Calculated properties

* Co₃Ni₂Si₁₀ (space group C2/m, no. 12), (001)-oriented surface, 8.1 Å thick: LDA work function Φ 5.09 eV
* MnBi (manganese bismuthide) (space group P6₃/mmc, no. 194), (101̄0)-oriented surface, 3.7 Å thick: PBE work function Φ 4.11 eV
* VSe2, sheet, under +1.6% of biaxial strain in its plane: r2SCAN (remark: doubtful) work function Φ 5.02 eV
* Pr (praseodymium) (space group P6₃/mmc, no. 194), (0001)-oriented surface, 8.3 Å thick: PBEsol work function Φ 3.43 eV [experimental value: Pr (hexagonal, P63/mmc): work function = 2.7 eV (photoelectric)]
* monoclinic molybdenum(IV) telluride, 2D form, N = 3 layers: r²SCAN+rVV10 work function Φ 4.75 eV [experimental value: MoTe2 (1T' (monoclinic), P21/m): work function = 4.5 eV (film, UPS)]
* Mo₂V₂Se₃Te₅ (space group Pm, no. 6), 2D form, 1-layer slab: LDA (remark: doubtful) work function Φ 4.91 eV
* D022-TiGa₃, (100)-oriented surface, 3.7 Å thick: PBE work function Φ 3.81 eV
* NiSi (nickel monosilicide), film with its surfaces parallel to the (001) planes, ~9 Å thick: LDA work function Φ 4.96 eV
* In₂GaAsSb₂ (space group Imm2, no. 44), (010)-oriented surface, 11.4 Å thick: PBEsol work function Φ 4.21 eV
* PtPdGe₂ (space group P2₁/m, no. 11), (010)-oriented surface, 5.5 Å thick: PBE work function Φ 4.52 eV
* Au2Cu5 (space group C2/m), (100) surface, 8.7 Å film: PBEsol work function Φ 4.84 eV
* Fe₂SeTe (space group P4mm, no. 99), 2D form, N = 2 layers: rev-vdW-DF2 (remark: doubtful) work function Φ 4.41 eV
* Co₂PtCu (space group Pmmm, no. 47), (110)-oriented surface, 4.2 Å thick: PBEsol work function Φ 5.26 eV
* PtNiCu₂ (space group Pmm2, no. 25), (110)-oriented surface, 8.5 Å thick: PBE work function Φ 5.16 eV
* B2 RuAl (space group Pm-3m), (110) surface, 4.2 Å film: PBEsol work function Φ 4.81 eV
* ZrCuSiAs (space group P4/nmm, no. 129), (100)-oriented surface, 7.3 Å thick: PBEsol work function Φ 4.60 eV
* HfSiC2 (space group P3m1), (11-20) surface, 5.0 Å film: PBE work function Φ 3.58 eV
* ZrSnS2Se2 (space group Pm), sheet, 2 layers: optB86b-vdW (remark: doubtful) work function Φ 6.15 eV
* Hf₂TeSe₃ (space group P3̄m1, no. 164), 2D form, N = 2 layers: PBEsol work function Φ 5.03 eV
* Mn₂CoNiP₂ (space group P2₁/m, no. 11), (010)-oriented surface, 6.8 Å thick: PBEsol work function Φ 4.67 eV
* In₂AsSb (space group R3̄m, no. 166), (112̄0)-oriented surface, 8.3 Å thick: PBE work function Φ 4.56 eV
* MnSb₄ (space group C2/m, no. 12), (110)-oriented surface, 7.9 Å thick: RPBE work function Φ 4.29 eV
* AuCuSn₂ (space group P312, no. 149), (112̄0)-oriented surface, 7.3 Å thick: r2SCAN work function Φ 4.33 eV
* ullmannite-type PdSbS (space group P213), (001) surface, 6.3 Å film: r2SCAN work function Φ 4.92 eV